DFT results

* orthorhombic actinium germanide Ac5Ge8 in Ama2: HSE06 enthalpy of formation -0.76 eV atom⁻¹
* trigonal lanthanum oxide La4O5 in P-3m1: r²SCAN enthalpy of formation -3.40 eV atom⁻¹
* tetragonal Ta7Bi intermetallic in P4/nmm, spin-restricted: r2SCAN+rVV10 enthalpy of formation 0.02 eV atom⁻¹
* tetragonal vanadium tungsten oxide VW2O6 in P42/mnm: r2SCAN+U enthalpy of formation -2.21 eV atom⁻¹
* trigonal ordered InTe0.5S2.5 in P-3m1: r2SCAN+rVV10 enthalpy of formation -0.28 eV atom⁻¹
* cubic actinium nickel oxide AcNiO3 in Pm-3m, spin-restricted: r²SCAN enthalpy of formation -2.45 eV atom⁻¹
* triclinic Cr1 Ga1 Ge1 S5 in P-1: r2SCAN+rVV10 enthalpy of formation -0.71 eV atom⁻¹
* Ta2ReOs in Fm-3m: r²SCAN enthalpy of formation -0.43 eV atom⁻¹
* Sc4Ru2CdZn in P4/mmm: r2SCAN+rVV10 enthalpy of formation -0.52 eV atom⁻¹
* cubic potassium copper oxide KCuO2 in Fd-3m: r2SCAN+U enthalpy of formation -0.86 eV atom⁻¹
* monoclinic scandium gallium antimonide ScGaSb2 in P2/m: r2SCAN+rVV10 enthalpy of formation -0.46 eV atom⁻¹
* rhombohedral S8 Sb2 Zr3 in R-3m: HSE06+D3 enthalpy of formation -1.14 eV atom⁻¹
* monoclinic yttrium zirconium silicide Y4ZrSi in C2/m: r²SCAN enthalpy of formation -0.26 eV atom⁻¹
* orthorhombic lanthanum manganese nitride La5Mn3N8 in Cmcm: r²SCAN enthalpy of formation -1.23 eV atom⁻¹
* monoclinic rhenium nitride ReN2 in P21/c: r²SCAN enthalpy of formation 0.03 eV atom⁻¹
* cubic copper indium chromium sulfide CuInCr4S8 in F-43m: r²SCAN enthalpy of formation -0.98 eV atom⁻¹
* monoclinic F7 Fe1 Se1 in P21/c: r2SCAN+U+rVV10 enthalpy of formation -2.15 eV atom⁻¹
* monoclinic zinc zirconium oxide Zn2ZrO4 in Pc: r²SCAN enthalpy of formation -2.50 eV atom⁻¹
* trigonal B4 Mo1 O3 Sc4 in P-3m1: r²SCAN enthalpy of formation -1.95 eV atom⁻¹
* hexagonal barium osmium oxide BaOsO3 in P63/mmc: r²SCAN enthalpy of formation -1.95 eV atom⁻¹
* orthorhombic terbium iron nickel carbide Tb4FeNi3C3 in Ama2: r²SCAN enthalpy of formation -0.34 eV atom⁻¹
* tetragonal As2 Se3 Si3 in P-4: r2SCAN+rVV10 enthalpy of formation -0.28 eV atom⁻¹
* orthorhombic Ca2 O4 Si1 in Pbcm: r²SCAN enthalpy of formation -3.30 eV atom⁻¹; vs lab value: Ca2 O4 Si1 (monoclinic, P21/c): formation enthalpy -2255.2 kJ/mol, or -3.3391 eV/atom (298 K)
* NiCoSnS4 in P4122: r2SCAN+rVV10 enthalpy of formation -0.52 eV atom⁻¹
* orthorhombic lanthanum magnesium telluride La2MgTe4 in I212121, spin-restricted: r2SCAN+rVV10 enthalpy of formation -1.57 eV atom⁻¹
* full-Heusler Co2MnGa: r²SCAN enthalpy of formation -0.22 eV atom⁻¹; vs lab value: formation enthalpy -120 kJ/mol (powder, 298 K, high-temperature direct synthesis calorimetry)
* tetragonal sodium lanthanum copper oxide NaLa2Cu3O6 in P4/mmm: HSE06 enthalpy of formation -1.89 eV atom⁻¹
* hexagonal strontium copper oxide SrCuO2 in P6/mmm: r2SCAN+U enthalpy of formation -1.66 eV atom⁻¹
* monoclinic yttrium platinum oxide Y2PtO5 in C2/m: r²SCAN enthalpy of formation -2.63 eV atom⁻¹
* hexagonal magnesium beryllium nitride Mg3Be13N11 in P63/mmc: PBEsol enthalpy of formation -1.07 eV atom⁻¹
* trigonal O4 Si1 Ta1 in P3: r²SCAN enthalpy of formation -2.91 eV atom⁻¹
* AlNbO4 in Pbcn: r²SCAN enthalpy of formation -3.07 eV atom⁻¹